Calculated properties

HSE06 hybrid DFT gives rhombohedral ordered Mg0.2Zn0.8S0.8Te0.2 in R3m, rhombohedral a V/N of 22.2 Å3/atom.

DFT (PBEsol) predicts that trigonal IMgO6Tl in P312, trigonal (at 16 GPa) has a V/N of 11.0 Å3/atom.

DFT (PBEsol) gives tetragonal SSeSn in I41md, tetragonal a theoretical band gap of 0.50 eV. Measurements on SSeSn (alloy, P-3m1) find a band gap of 1.59 eV (nanostructure, diffuse reflectance).

r2SCAN meta-GGA gives rhombohedral Au3CsRb2Sb2 in R-3m, rhombohedral (remark: without LO-TO splitting) a highest optical phonon frequency at Γ of 184 cm^-1.

PET-OMat-S (machine-learned potential) gives orthorhombic NNiZr3 in Cmcm, orthorhombic a minimum optical phonon frequency ω_min at the Γ point (imaginary modes negative) of 88.62 cm^-1.

HSE06 hybrid DFT predicts that L12 trinickel silicide (+2.25% shear strain between [110] and [001]) has a minimum optical phonon frequency ω_min at the Γ point (imaginary modes negative) of 197.1 cm^-1.

DFT (PBEsol) gives tetragonal cadmium indium sulfide (CdIn2S4) in I-42m, tetragonal (on the lattice of CdIn2Se4) a theoretical minimum direct energy gap of 1.175 eV. Measurements on unstrained CdIn2S4 (phase not stated) find a smallest direct gap of 2.65 eV (77 K, photovoltaic effect).

PET-MAD-S 1.6+D3(BJ) (machine-learned potential) predicts that orthorhombic NbO4Sb in Cmc21, orthorhombic (-1.6% biaxial strain in the (001) plane) has a minimum optical phonon frequency ω_min at the Γ point (imaginary modes negative) of 64.03 cm^-1.

SevenNet-0 (machine-learned potential) predicts that LaAg2GeSi in I4mm (-1.2% biaxial strain in the (001) plane) has an E(ε) − E(0) of 1.913 meV atom⁻¹ and a half-trace of the in-plane stress tensor (compression negative) of -1.280 GPa.

PET-OMat-S+D3(BJ) (machine-learned potential) gives RbMg4P2As in P4/mmm (+2.4% uniaxial strain along [100]) a V/N of 24.3 Å3/atom.

PET-OMat-S (machine-learned potential) predicts that cubic AlCo7 in Fm-3m, cubic (+1.5% uniaxial strain along [001], other dimensions held) (remark: without LO-TO splitting) has a highest optical phonon frequency at Γ of 356 cm^-1.

PBEsol+DMFT predicts that monoclinic Al4IrPt4Rh in C2/m, monoclinic has a theoretical band gap of 0.00 eV.

DFT (PBEsol) gives monoclinic AuTa5 in C2/m, monoclinic a theoretical band gap of 0.00 eV.

vdW-DF2 predicts that orthorhombic Al2NP in Pmn21, orthorhombic (remark: doubtful: it includes the strain energy of another functional's geometry) has a ΔH_f of -1.01 eV per atom.

optB88-vdW gives tetragonal ordered MoGe0.5Si1.5 in P4/mmm, tetragonal a near-Fermi-level density of states (DOS, window half-width ≈ 0.4 eV) of 0.148 states/eV per atom.

PET-OMat-S (machine-learned potential) gives cubic ErPPt in F-43m, cubic a longitudinal sound velocity v_l (polycrystalline) of 3.741 km s⁻¹, a S-wave velocity of the polycrystalline material of 1.548 km s⁻¹ and a Debye temperature from elastic constants of 190.4 K.

r²SCAN+D3(BJ) predicts that orthorhombic ClH2HgN in Pmma, orthorhombic (+0.5% uniaxial strain along [010]) has a theoretical band gap of 2.97 eV.

PET-OMat-S (machine-learned potential) gives Si5C2Ge3 in Cm a ΔH_f of 0.17 eV per atom.

rVV10 predicts that B19 AuTi has a near-Fermi-level density of states (DOS, window half-width ≈ 0.2 eV) of 0.926 states/eV per atom, a mean carrier speed at the Fermi energy of 2.921 10⁵ m/s, an electron spin polarization in an energy window around E_F of 23.26 % and a largest atomic spin magnetic moment of 0.693 μB. In experiments on AuTi (Pmma), the ordered moment is 0.15 μB (for Ti, at 2 K, by neutron diffraction, on a polycrystal).

r²SCAN+D4 gives trigonal ClI2Rb3 in P-3m1, trigonal a theoretical minimum direct energy gap of 4.411 eV.

r2SCAN meta-GGA predicts that trigonal Ca2F6Mg in P-31m, trigonal (-1.5% uniaxial strain along [0001]) has a lattice parameter along the a axis of 5.648 Å, a cell length c of 4.339 Å, a density of 3.026 g cm⁻³, a mean nearest-neighbour (NN) spacing of 2.082 Å, a shortest F–X distance (X in the first shell) of 2.032 Å and a longest F bond length in the first coordination shell of 2.254 Å.

HSE06 hybrid DFT gives monoclinic ordered Cs0.5Rb0.25K0.25F in P2/m, monoclinic (on the lattice of Cs2RbTlF4) a minimum optical phonon frequency ω_min at the Γ point (imaginary modes negative) of 42.92 cm^-1.

HSE12s gives hexagonal Ga2Sc in P6/mmm, hexagonal (remark: without LO-TO splitting) a highest optical phonon frequency at Γ of 252 cm^-1.

MGGAC gives orthorhombic Al2AsO8Sb in Cmmm, orthorhombic a hole effective mass (harmonic mean over directions) of 1.350 m_e.

PET-OMat-S (machine-learned potential) predicts that orthorhombic As6BGaIn4 in C222, orthorhombic has a minimum optical phonon frequency ω_min at the Γ point (imaginary modes negative) of 48.39 cm^-1, an orientation-averaged phonon thermal conductivity at 300 K of 7.539 W m⁻¹ K⁻¹ and an isotropic average of the lattice thermal conductivity tensor at 300 K in the absence of isotopic disorder of 7.563 W m⁻¹ K⁻¹.

r2SCAN meta-GGA gives tetragonal PtRhTaZn in I-4m2, tetragonal a minimum optical phonon frequency ω_min at the Γ point (imaginary modes negative) of 131.5 cm^-1.

SevenNet-0 (machine-learned potential) gives monoclinic AuSe4W in P2/m, monoclinic (on the lattice of CrAuSe4) a highest Gamma-point phonon wavenumber of the calculated cell of 193.1 cm^-1.

DFT (PBEsol) predicts that tetragonal La3Sn in I4/mmm, tetragonal has a stiffness matrix element C13 of 26.48 GPa, a stiffness matrix element C33 of 73.11 GPa, a stiffness matrix element C44 of 27.65 GPa, an intraband plasma frequency ω_p (isotropic average) of 4.482 eV, an intraband plasma energy for polarisation parallel to the basal plane of 4.621 eV and a c-axis unscreened plasma energy of 4.191 eV.

HSE06 hybrid DFT predicts that tetragonal GaSiZr4 in I422, tetragonal has a minimum optical phonon frequency ω_min at the Γ point (imaginary modes negative) of 110.5 cm^-1.

HSE06 hybrid DFT predicts that tetragonal palladium tetrachloride (PdCl4) in I41md, tetragonal (remark: doubtful) has a theoretical minimum direct energy gap of 1.290 eV.

DFT (PBEsol) gives hexagonal Al3CuLiNiY3 in P-6, hexagonal an incompressibility of 74 GPa.

PET-MAD-S 1.6 (machine-learned potential) predicts that orthorhombic Ru3Sc2Si3Ti in Amm2, orthorhombic has a polycrystalline shear modulus in the Voigt-Reuss-Hill approximation of 95.65 GPa, a Hill-averaged Young's modulus of 240.1 GPa, a VRH Poisson's ratio of 0.255, a longitudinal sound velocity v_l (polycrystalline) of 6.694 km s⁻¹, a S-wave velocity of the polycrystalline material of 3.839 km s⁻¹ and a Debye temperature from elastic constants of 515.6 K.